DFT results

Q: What does HSE06@PBE give for Be3Zn3S4Se2 in Cm (+0.5% uniaxial strain along [001])?
A: The calculated lowest direct band-gap energy E_dir is 3.933 eV.

Q: What does DFT (PBEsol) give for hexagonal In2SrP2 in P6_3/mmc, no. 194 (-1.5% [0001] uniaxial strain)?
A: The calculated lowest direct band-gap energy E_dir is 0.191 eV.

Q: What does HSE06@PBE give for trigonal Mo2SeTe3 in P3m1, no. 156?
A: The calculated lowest direct band-gap energy E_dir is 1.266 eV.

Q: What does DFT-LDA give for tetragonal GaSc2N3 in I4/mmm, no. 139?
A: The calculated lowest direct band-gap energy E_dir is 0.360 eV.

Q: What does HSE06@PBE give for tetragonal HfGeSi2O8 in I-4m2, no. 119?
A: The calculated lowest direct band-gap energy E_dir is 2.865 eV.

Task: estimate the DFT (PBEsol) result for orthorhombic Al2YN3 in Immm, no. 71.
Answer: calculated lowest direct band-gap energy E_dir 1.923 eV

Q: What does GW (G0W0 from PBE) give for orthorhombic Sn2ScAuO6 in Pmm2, no. 25 (at p = 10 GPa)?
A: The calculated lowest direct band-gap energy E_dir is 1.677 eV.

Task: estimate the DFT (PBE) result for trigonal YGaBN3 in P3m1, no. 156.
Answer: calculated lowest direct band-gap energy E_dir 1.299 eV

Task: estimate the DFT (PBEsol) result for monoclinic Nb2ZnCdO7 in C2, no. 5.
Answer: calculated lowest direct band-gap energy E_dir 3.187 eV

Q: What does GW (G0W0 from PBE) give for cubic double perovskite NbYBa2O6?
A: The calculated lowest direct band-gap energy E_dir is 4.385 eV.
In experiments on it, the band gap is 3.8 eV (powder, diffuse reflectance).

Task: estimate the HSE06@PBE result for monoclinic CdZn3S2SeTe in Cm, no. 8 (under biaxial strain of +1% in the (001) plane).
Answer: calculated lowest direct band-gap energy E_dir 1.265 eV

Q: What does HSE06@PBE give for orthorhombic SnSi5 in Cmc2_1, no. 36?
A: The calculated lowest direct band-gap energy E_dir is 0.852 eV.

Q: What does optB88-vdW give for brookite TiO2 (under biaxial strain of -0.8% in the (010) plane)?
A: The calculated lowest direct band-gap energy E_dir is 2.356 eV.
As measured, unstrained TiO2 (brookite, Pbca) has a band gap of 3.1 eV.

Q: What does DFT (PBEsol) give for trigonal InGa2P3 in P3m1, no. 156?
A: The calculated lowest direct band-gap energy E_dir is 0.926 eV.

Q: What does HSE06 hybrid DFT give for cubic perovskite TiSnO3?
A: The calculated lowest direct band-gap energy E_dir is 2.122 eV.

Task: estimate the HSE06@PBE result for monoclinic GeSi2N4 in Cc, no. 9 ((001) plane strained biaxially by -2.25%, remaining dimensions unchanged).
Answer: calculated lowest direct band-gap energy E_dir 5.423 eV

Task: estimate the rev-vdW-DF2 result for Hg3SO6 in P3121 (+2.4% biaxial strain in the (0001) plane).
Answer: calculated lowest direct band-gap energy E_dir 0.395 eV

Q: What does B3LYP give for tetragonal CuBiSeO in P4/nmm, no. 129 (at p = 16 GPa)?
A: The calculated lowest direct band-gap energy E_dir is 2.355 eV.

Task: estimate the HSE06@PBE result for monoclinic SnHfSr2O6 in C2/m, no. 12 (at p = 1.5 GPa).
Answer: calculated lowest direct band-gap energy E_dir 5.777 eV

Q: What does r²SCAN+rVV10 give for Cd2SeTe in R3m (-1% biaxial strain in the (0001) plane)?
A: The calculated lowest direct band-gap energy E_dir is 0.594 eV.

Task: estimate the DFT (PBE) result for tetragonal Sn3Ti2O10 in P-42_1m, no. 113.
Answer: calculated lowest direct band-gap energy E_dir 1.509 eV

Q: What does PBE0@PBE give for a nanosheet of In4Te2SeS?
A: The calculated lowest direct band-gap energy E_dir is 2.343 eV.

Task: estimate the PBE+U result for monoclinic Ti2CaBaO6 in Pm, no. 6.
Answer: calculated lowest direct band-gap energy E_dir 2.629 eV

Q: What does HSE06 hybrid DFT give for hexagonal Na3Sb in P6_3/mmc, no. 194?
A: The calculated lowest direct band-gap energy E_dir is 1.062 eV.
In experiments on Na3Sb (P63/mmc), the band gap is 1.1 eV (α).

Q: What does DFT (PBEsol) give for cubic BiRb3 in Fm-3m, no. 225 (at p = 2 GPa)?
A: The calculated lowest direct band-gap energy E_dir is 0.712 eV.

Task: estimate the r2SCAN meta-GGA result for CuAu-ordered AlGaN2 (-2% [001] uniaxial strain).
Answer: calculated lowest direct band-gap energy E_dir 3.434 eV

Q: What does revTPSS give for monoclinic Al2ScYO6 in P2_1/c, no. 14?
A: The calculated lowest direct band-gap energy E_dir is 3.345 eV.

Q: What does HSE06@PBE give for Ga3AlP4 in Amm2 (at 3 GPa)?
A: The calculated lowest direct band-gap energy E_dir is 2.229 eV.

Q: What does HSE06@PBE give for a nanosheet of MoSSe (biaxially strained in plane by +1.5%)?
A: The calculated lowest direct band-gap energy E_dir is 1.824 eV.

Q: What does HSE06 hybrid DFT give for ε-FeSi (at p = 2 GPa) (remark: doubtful: the step to a band edge, which was taken from another method's bands, may not hold here)?
A: The calculated lowest direct band-gap energy E_dir is 1.420 eV.
When FeSi (cubic FeSi (B20), P213) at ambient pressure is measured, the smallest direct gap is 0.07 eV (single crystal, 7 K, spectroscopic ellipsometry).

Task: estimate the HSE06 hybrid DFT result for monoclinic Pb2CrO5 in C2/m, no. 12 (+0.8% [100] uniaxial strain).
Answer: calculated lowest direct band-gap energy E_dir 3.022 eV

Task: estimate the DFT-LDA result for orthorhombic GeZrO4 in Cmmm, no. 65 ([010] axis strained by +2%, remaining dimensions unchanged).
Answer: calculated lowest direct band-gap energy E_dir 1.269 eV